When chalcopyrite CuAlSe2 (uniaxial ε_[001] = +1%, ε⊥ = 0) is calculated with PBEsol, the me* is 0.11 m0. When Pd6S in R-3m, no. 166 is calculated with PET-OMat-S (machine-learned potential), the cell volume per atom is 15.2 Å³ per atom. When YSc4GaN6 in P3m1, no. 156 is calculated with TPSSh, the calculated energy band gap is 0.93 eV. As measured, Na2ZnBr4 (Pnma) has a volume of 29.81 Å³/atom (diffraction). When Na2ZnBr4 in Cmmm, no. 65 is calculated with r2SCAN, the cell volume per atom is 27.9 Å³ per atom. We ran r2SCAN on RbBrCl2 in R-3m (+2% biaxial strain in the (0001) plane) and found that its cell volume per atom is 31.6 Å³ per atom. When Hf2Mn in I4/mmm, no. 139 is calculated with AM05, the DOS near EF (about ±0.2 eV) is 1.454 states/eV per atom and the mean magnitude of the group velocity on the Fermi surface is 2.484 10⁵ m/s. When Gd2S3-type Y2O3 in Pnma (+1.6% biaxial strain in the (001) plane, other dimensions held) is calculated with PBEsol, the strain energy is 7.390 meV per atom and the average in-plane stress (σxx + σyy)/2 (tensile > 0) is 5.949 GPa. When Co8Pt in I4/mmm, no. 139 is calculated with HSE06, the calculated energy band gap is 0.00 eV. We ran PBEsol on CuAlTe2 in I-42d, no. 122 and found that its hole effective mass mh* harmonically averaged over directions is 0.245 m0. We ran v2-sregTM on BaMg2Au2 in I4/mmm, no. 139 and found that its DOS near EF (about ±0.2 eV) is 0.468 states/eV per atom. When Al5P2As3 in I-4m2, no. 119 (1 GPa) is calculated with RS-DDH, the reflectivity R(λ = 589 nm) is 23.93 %, the index of refraction at 589 nm is 2.916, the extinction coefficient κ (λ = 589 nm) is 0.000, the index of refraction at 193 nm is 2.077 and the extinction coefficient κ (λ = 193 nm) is 3.062. We ran PET-OMat-S (machine-learned potential) on TiMoP2 in P63/mmc, no. 194 and found that its cell volume per atom is 14.8 Å³ per atom. We ran r2SCAN on RbKH2S2O6 in P1, no. 1 (remark: doubtful) and found that its hole effective mass mh* harmonically averaged over directions is 4.438 m0. We ran r2SCAN on Ag2HgGeSe2Te2 in Ama2 and found that its formation enthalpy is -0.10 eV/atom. When LaRuC2 in Cmcm, no. 63 is calculated with PET-OMAD-S (machine-learned potential), the cell volume per atom is 14.3 Å³ per atom. When Hf4BP3 in Pm-3m (at 4.5 GPa) is calculated with PBEsol, the DOS near EF (about ±0.2 eV) is 0.350 states/eV per atom. We ran PET-MAD-S 1.6 (machine-learned potential) on Ba3Cd4Ge2 in C2/m, no. 12 and found that its Hill shear modulus is 22.18 GPa, its Young's modulus (Voigt–Reuss–Hill average) is 54.78 GPa, its polycrystalline Poisson's ratio ν (Hill average) is 0.235, its vL (polycrystal) is 3.296 km s⁻¹, its polycrystalline shear wave velocity is 1.940 km s⁻¹ and its ΘD (elastic) is 202.6 K. When Co5In2Ni in R3m, no. 160 (biaxially strained by +2% in the (10-10) plane, cell otherwise fixed) is calculated with HSE06, the calculated energy band gap is 0.00 eV. We ran PBEsol+DMFT on MoMn3Se4 in P-43m, no. 215 and found that its maximum long-time d-shell magnetic moment in the paramagnetic phase is 3.824 μ_B and its maximum short-time (τ = 0) d-shell moment is 3.936 μ_B. Experiment gives C20H14N2S6 (P21/c) at ambient pressure a volume of 12.11 Å³/atom (271 K, diffraction). We ran HSE06+D3(BJ) on C20H14N2S6 in P21/c, no. 14 (3 GPa) and found that its cell volume per atom is 10.0 Å³ per atom. We ran PBEsol on NbW2Mo8 in C2/m, no. 12 ((010) plane strained biaxially by -1.6%) and found that its DOS near EF (about ±0.4 eV) is 0.546 states/eV per atom, its strain energy is 13.94 meV per atom and its average in-plane stress (σxx + σyy)/2 (tensile > 0) is -9.118 GPa. We ran PBEsol on MnPb4 in Fmmm, no. 69 (biaxially strained by +2% in the (001) plane, cell otherwise fixed) (remark: not the ground state; doubtful: the average over energy may be far from the value at the Fermi level itself, and can even change the other way) and found that its DOS near EF (about ±0.4 eV) is 0.676 states/eV per atom. When Zn4PbGeO8 in C2/m is calculated with r2SCAN, the cell volume per atom is 11.4 Å³ per atom. We ran PBEsol+DMFT on PtCoNi2Si8 in R-3m (at 6 GPa) and found that its maximum long-time d-shell magnetic moment in the paramagnetic phase is 0.000 μ_B, its maximum short-time (τ = 0) d-shell moment is 1.270 μ_B and its quasiparticle mass enhancement is 1.017. When CrHgO2 in R-3m, no. 166 (uudd state) is calculated with r2SCAN, the magnetization M is 0.00 μB per atom. When Mo4Au3O12 in Im-3, no. 204 is calculated with SevenNet-0 (machine-learned potential), the cell volume per atom is 12.5 Å³ per atom. When Hf4MoSi3 in I4/mcm, no. 140 ((110) plane strained biaxially by -0.8%) is calculated with SevenNet-0 (machine-learned potential), the cell volume per atom is 17.2 Å³ per atom. We ran HSE06 on Li3UO4 in Pmmm, no. 47 (remark: doubtful: it includes the strain energy of another functional's geometry) and found that its energy difference ΔE with respect to the I4/mmm ordered configuration is 183.1 meV per atom. We ran HSE06 on BaMg2Cd3 in P4/mmm, no. 123 (fixed BaMg2Au3 cell) and found that its DOS near EF (about ±0.2 eV) is 0.446 states/eV per atom. We ran PBEsol on Sc4SbTe3 in Fmmm and found that its length of lattice vector a is 8.205 Å, its b lattice parameter is 8.215 Å, its c is 11.64 Å, its calculated density is 5.795 g/cc and its nearest-neighbor distance averaged over all atoms is 2.877 Å. When CuS2O7 in P-1, no. 2 (9 GPa) is calculated with r2SCAN (remark: doubtful), the me* is 5.07 m0. When PbGe2Se2Te in P3m1, no. 156 is calculated with LDA, the formation enthalpy is -0.29 eV/atom.